First-principles data

## ordered MnS0.5Se0.5 [R-3m], collinear AFM, moments changing sign from one (10-10) plane to the next
GGA-PBE results
V/N: 18 Å³ per atom

## rock-salt hafnium mononitride [Fm-3m]
CHGNet 0.3.0 (machine-learned potential) results
V/N: 12 Å³ per atom
expt.: volume 11.53 Å³/atom (diffraction)